Simulation summary

Crystal  Space group  Case  Theory  Result  lab value
Mn₃HgSeSTe₂  P3m1  -  PBEsol  crystallographic density Dx 5.576 g cm⁻³; average nearest-neighbour interatomic distance 2.542 Å; a-axis lattice constant 4.262 Å; c-axis lattice parameter 13.85 Å; ⟨dNN⟩ (Mn site, 4-fold coordination) 2.581 Å  -
ordered Mg₀.₇₅Hg₀.₂₅O  Cm  -  PBEsol  crystallographic density Dx 5.332 g cm⁻³; average nearest-neighbour interatomic distance 1.998 Å; a-axis lattice constant 12.25 Å; unit-cell parameter b 3.316 Å; c-axis lattice parameter 11.65 Å; β (conventional cell) 117.3 degrees  -
SnCdO2  P4mm  -  PBE+D3(BJ)  crystallographic density Dx 6.415 g cm⁻³; average nearest-neighbour interatomic distance 2.221 Å; a-axis lattice constant 3.968 Å; ⟨dNN⟩ (Cd site, 4-fold coordination) 2.243 Å  -
PbSi₃C₂Ge₂  Amm2  -  PBEsol  crystallographic density Dx 5.630 g cm⁻³; average nearest-neighbour interatomic distance 2.087 Å; a-axis lattice constant 3.815 Å; unit-cell parameter b 6.448 Å; c-axis lattice parameter 11.05 Å; ⟨dNN⟩ (Pb site, 2-fold coordination) 2.298 Å  -
Pd₂GeSi₂  I4/mmm  -  PBEsol  crystallographic density Dx 7.084 g cm⁻³; average nearest-neighbour interatomic distance 2.489 Å; a-axis lattice constant 3.958 Å; c-axis lattice parameter 10.23 Å; ⟨dNN⟩ (Pd site, 4-fold coordination) 2.434 Å  -
TiGeO₄  Pmn2₁  -  PBE  crystallographic density Dx 4.990 g cm⁻³; average nearest-neighbour interatomic distance 1.920 Å; a-axis lattice constant 2.935 Å; unit-cell parameter b 9.150 Å; c-axis lattice parameter 4.572 Å; ⟨dNN⟩ (Ti site, 6-fold coordination) 1.971 Å  -
SrHfPt₂  Amm2  -  LDA  crystallographic density Dx 13.10 g cm⁻³; average nearest-neighbour interatomic distance 2.755 Å; a-axis lattice constant 4.508 Å; unit-cell parameter b 3.430 Å; c-axis lattice parameter 10.76 Å; ⟨dNN⟩ (Sr site, 5-fold coordination) 2.925 Å  -
alpha′-NaV₂O₅  -  initial space group Pmmn  r2SCAN  crystallographic density Dx 3.511 g cm⁻³; average nearest-neighbour interatomic distance 1.819 Å; a-axis lattice constant 3.593 Å; unit-cell parameter b 11.28 Å; c-axis lattice parameter 4.780 Å; shortest distance between vanadium and a neighbouring atom 1.622 Å  a = 11.316, b = 3.611, c = 4.797 Å (alpha' high-temperature orthorhombic, 300 K, X-ray diffraction, on the paper's own axes); NaV2O5 (α', Pmn21): density = 3.47 g/cm³ (X-ray density from lattice constants)
stannite-type copper zinc tin selenide  -  -  PBEsol  crystallographic density Dx 5.729 g cm⁻³; average nearest-neighbour interatomic distance 2.420 Å; a-axis lattice constant 5.666 Å; c-axis lattice parameter 11.32 Å; ⟨dNN⟩ (Zn site, 4-fold coordination) 2.461 Å  density = 5.675 g/cm³ (stannite, 300 K, X-ray), a = 5.684, c = 11.353 Å (stannite, XRD)
Y2Ga5N7  R-3m  -  PBEsol  crystallographic density Dx 6.852 g cm⁻³; average nearest-neighbour interatomic distance 2.188 Å; a-axis lattice constant 3.154 Å; c-axis lattice parameter 52.71 Å; ⟨dNN⟩ (Ga site, 6-fold coordination) 2.173 Å  -
InSc₃AlN₅  Cm  -  r2SCAN  crystallographic density Dx 5.181 g cm⁻³; average nearest-neighbour interatomic distance 2.168 Å; a-axis lattice constant 10.39 Å; unit-cell parameter b 3.164 Å; c-axis lattice parameter 7.749 Å; β (conventional cell) 119.3 degrees  -
Li₅CuCl₆  C2/m  -  LDA  crystallographic density Dx 2.814 g cm⁻³; average nearest-neighbour interatomic distance 2.469 Å; a-axis lattice constant 18.17 Å; unit-cell parameter b 3.516 Å; c-axis lattice parameter 6.082 Å; β (conventional cell) 109.2 degrees  -